First-principles data

1. CrGeTe3 in R-3: r2SCAN+rVV10 maximum local magnetic moment 3.20 Bohr magnetons, volume magnetization μ0M 0.25 T, energy of the lowest non-ferromagnetic order relative to the ferromagnetic state 2 meV per magnetic atom; vs experimental value: ordered moment 3 μB (layered van der Waals crystal, ferromagnetic, single crystal, for Cr, 10 K, magnetization), saturation moment per atom 0.6 μB (layered van der Waals honeycomb, single crystal, 2 K, isothermal magnetization)
2. TiAl3-type VPt3: DFT-PBE maximum local magnetic moment 0.86 Bohr magnetons, volume magnetization μ0M 0.00 T, magnitude of the spin polarization at the Fermi level 0.0 %, energy of the lowest non-ferromagnetic order relative to the ferromagnetic state -11 meV per magnetic atom; vs experimental value: saturation moment per atom 0.025 μB (4.2 K, high-field magnetization to 150 kOe); VPt3 (phase not stated): ordered moment 1 μB (for V, 1.7 K, atomically ordered)